First-principles data

formula, symmetry, experiment, functional, resistivity at 300 K [μΩ cm]
tetragonal WSi2, I4/mmm, resistivity 13 μΩ cm (tetragonal), PBEsol with spin–orbit coupling, 11.0
B2 ZrZn, -, -, DFT (r2SCAN), 28.0
orthorhombic Al1 O1 Sc3, Cmcm, -, DFT (r2SCAN), 38.0
trigonal Cu2 Li1 P2 Y1, P-3m1, -, DFT (r2SCAN), 40.0
tetragonal Ba2 Sb1, I4/mmm, -, DFT (r2SCAN), 110.0
Pt2Si, I4/mmm, "Pt2Si (I4/mmm): resistivity 35.2 μΩ cm (film, 295 K, four-point probe)", DFT (r2SCAN), 4.2
tetragonal Co1 P1 Ta4, P4/mcc, -, PBEsol with spin–orbit coupling, 150.0
rhombohedral C2 V3, R-3c, -, DFT (r2SCAN), 54.0
orthorhombic La1 Sn1, Cmcm, -, DFT (r2SCAN), 60.0
Nb5Si3B, P63/mcm, -, DFT (r2SCAN), 40.0
Sc5As4Se, Immm, -, DFT (r2SCAN), 18.0
hexagonal B4 Hf1 Sc1, P6/mmm, -, DFT (r2SCAN), 7.4
cubic Au1 Sb2, Pa-3, -, DFT (r2SCAN), 20.0
tetragonal As1 Zr3, P4_2/n, -, DFT (PBEsol), 230.0
orthorhombic B4 Mg2 Ru5, Pbam, -, DFT (PBEsol), 29.0
orthorhombic ordered Hf0.25Ti0.75N, Cmmm, -, PBEsol with spin–orbit coupling, 18.0